First-principles data

[r²SCAN+U] NaUO₃ [Pnma]: average volume per atom = 14.1 Å³ per atom [expt.: volume 14.11 Å³/atom (diffraction)]
[r2SCAN meta-GGA] monoclinic BaCO3 [P21/m]: average volume per atom = 15.7 Å³ per atom [expt.: BaCO3 (Pnma): volume 15.19 Å³/atom (diffraction)]